- Li2TaO3 [C2/m]: WC calculated energy gap 0.31 eV
- Th3N4 [R-3m], neutral Th vacancy (4-fold site), 28-atom cell, N-rich: SOGGA ΔE_f 6.93 eV
- Li2V2Os2SnPb [P-4m2]: RPA@r2SCAN mixing energy relative to LiVOsSn and LiVOsPb in the F4̄3m structure -0.734 meV/atom
- SrCa₂Zn₂Si₂ [R3̄m, #166], V_Zn (q = 0) center, cell size N_atoms = 28: hybrid DFT (HSE06) N(E) within ~0.4 eV of E_F 0.378 states/eV per atom
- PdNi5 [P-3m1], (10-10) surface, 6.6 Å film: DFT (LDA) N(E) within ~0.2 eV of E_F 1.850 states/eV per atom, degree of spin polarisation around E_F -75.99 %, maximum atom-resolved spin moment 0.814 μ_B
- D03-ordered Fe₃Al, Ir_Fe center (next to 8 Fe), sublattice concentration 1/24: DFT-PBEsol N(E) within ~0.4 eV of E_F 1.018 states/eV per atom, degree of spin polarisation around E_F -22.67 %, total spin magnetic moment of the cell 45.16 μ_B, maximum atom-resolved spin moment 2.406 μ_B
- MgScCu₂Ga₂ (112̄0) surface [P3̄m1, #164], 10.6-Å-thick slab: DFT-PBEsol surface formation energy 1.50 J m-2
- Mg₃Pt₂PdGa₃ (101̄0) surface [P6̄2m, #189], 12.0-Å-thick slab: SevenNet-0 (machine-learned potential) surface formation energy 1.12 J m-2
- Li2ZrO3 [Cmmm], (010) surface, 19.0 Å film: MVS electron affinity χ 2.01 eV
- BeHgS₂ [I4̄2d, #122]: MACE-MPA-0+D3(BJ) (machine-learned potential) (remark: without LO-TO splitting) highest-frequency Γ mode without LO–TO splitting 497 1/cm
- RaGa2Br6 [R3], sheet, 2 layers: r2SCAN+D3(BJ) mean nearest-neighbour (NN) spacing 2.499 Å, geometric thickness (center to center of the outermost atoms) 11.69 Å, average interlayer spacing 7.456 Å
- Ga₄PAs₃ [Pm, #6], Te_As center (site 5 of 6), sublattice concentration 1/12: DFT (r2SCAN) a-axis lattice constant 6.900 Å, cell length b 4.025 Å, lattice parameter c 13.24 Å, average distance from the impurity site to the 4 nearest atoms 2.673 Å, volumetric strain based on volume per atom 2.443 %
- Zn2Al2InMnS8 [C2/m]: BLYP net spin moment 0.29 μB per atom
- FeAsO₄ [P1̄, #2], Mn_Fe center, sublattice concentration 1/10: hybrid DFT (HSE06) calculated widest band gap in the vicinity of the Fermi level 3.364 eV, calculated occupied-unoccupied gap 3.364 eV, total spin magnetic moment of the cell 1 μ_B, maximum atom-resolved spin moment 4.087 μ_B
- Sr2MgIn7 [P-4m2]: DFT (r2SCAN) a-axis lattice constant 4.795 Å, lattice parameter c 12.42 Å
- CrCo₅, (100)-oriented film, ≈7-Å-thick layer, film plane {110} in the underlying cubic frame: DFT-PBEsol (remark: doubtful) net spin moment 0.89 μB per atom
- V₅RhSi₂ [P4̄m2, #115], Vac_V (q = 0) center (site 1 of 2), cell size N_atoms = 32: optB86b-vdW N(E) within ~0.4 eV of E_F 0.803 states/eV per atom
- Mg₃GaAlN₄ [Cc, #9], Al_Mg (q = 0) center (site 3 of 3), 36-site supercell, all Δμ = 0 relative to the elemental phases: BEEF-vdW (remark: doubtful: it includes the strain energy of another functional's geometry) ΔE_f 1.87 eV
- Hf₅In₂ [C2/m, #12]: MACE-MPA-0 (machine-learned potential) cell volume per atom 22.2 Å³ per atom
- Ca₃Bi₂Sb [P3̄1m, #162], Sbᵢ (q = 0) center, 36-site supercell, all Δμ = 0 relative to the elemental phases: hybrid DFT (HSE06) (remark: doubtful: it includes the strain energy of another functional's geometry) ΔE_f 0.97 eV
- Ba₂Co₃O₅ [Immm, #71]: DFT-PBEsol cell volume per atom 13.1 Å³ per atom
- Nb4CoRh3 [Fmm2]: DFT (r2SCAN) cell volume per atom 15.3 Å³ per atom
- K₄H₃Cl [Cmmm, #65], V_K (q = 0) center (next to 1 Cl and 5 H), cell size N_atoms = 48: HLE17 total spin magnetic moment of the cell 1 μ_B, maximum atom-resolved spin moment 0.077 μ_B
- SrZnO2 [Pna21], (010) surface, 10.8 Å film: DFT-PBEsol calculated energy gap 1.99 eV; vs lab value: SrZnO2 (Pnma): band gap = 3.95 eV (nanostructure, optical absorption edge)